| compound | symmetry | system | functional | remark | result | observed |
|---|---|---|---|---|---|---|
| ScSbSTe2 | - | sheet | DFT (r2SCAN) | - | computed band gap 1.1 eV | - |
| orthorhombic TiV2NbO8 | #65 | - | DFT (PBEsol) | - | total magnetic moment per atom 0.2 μB/atom | - |
| orthorhombic hafnium germanate | #65 | - | DFT (PBE) | - | directionally averaged hole effective mass (harmonic mean) 1.734 m_e; G_Hill 110.2 GPa; Young's modulus (Voigt–Reuss–Hill average) 281.0 GPa; Poisson's ratio from the Hill-averaged bulk and shear moduli 0.274; speed of sound (longitudinal, polycrystalline) 6.768 km s⁻¹; transverse elastic wave velocity in the polycrystal 3.773 km s⁻¹ | - |
| rhombohedral Lu4PtAuAg2 | #166 | - | PET-OMAD-S (machine-learned potential) | - | formation enthalpy -0.7 eV/atom | - |
| tetragonal La2ZnSiO6 | #123 | - | optB88-vdW | doubtful: it includes the strain energy of another functional's geometry | formation enthalpy -3.2 eV/atom | - |
| Pb2SO5 | C2/m | +1% biaxial strain in the (001) plane | revPBE | - | computed Eg^dir 3.239 eV | - |
| orthorhombic AlPb2VO6 | #38 | - | LAK | - | computed band gap 1.2 eV | - |
| trigonal ordered Cd0.5Hg0.5S | #156 | - | HSE06@PBE | - | computed band gap 1.0 eV | - |
| B2 titanium aluminide | - | - | SCAN | doubtful: it includes the strain energy of another functional's geometry | energy relative to the P-6m2 phase -14.10 meV/atom | - |
| tetragonal Ir2ZnB2 | #139 | -1.2% (001) biaxial strain | WC | - | average volume per atom 11 A^3/atom | unstrained Ir2ZnB2 (I4/mmm): volume 11.08 Å³/atom (diffraction) |
| orthorhombic GeSi2S6 | #21 | - | DFT (PBE) | - | formation enthalpy -0.3 eV/atom | - |
| orthorhombic tridymite (silica) | #20 | uniaxial strain ε = +0.8% along [100] | DFT (r2SCAN) | - | frequency of the lowest Γ-point optical mode (negative values denote imaginary frequencies) 49.16 cm-1 | - |
| rhombohedral ZrSi4C5 | #160 | - | DFT (PBE) | - | CBM effective mass 0.31 m_e | - |
| BaSrZr2O6 | P-6m2 | - | DFT (PBEsol) | - | formation enthalpy -3.0 eV/atom | - |
| w-aluminum nitride | - | - | revPBE+D3(BJ) | - | average volume per atom 10 A^3/atom | volume 10.43 Å³/atom (diffraction) |
| Sc4InN5 | C2/m | +2% biaxial strain in the (001) plane | DFT (r2SCAN) | - | distance from In to its farthest first-shell neighbor 2.372 Å; out-of-plane strain ε⊥ for the (001) orientation -1.151 % | - |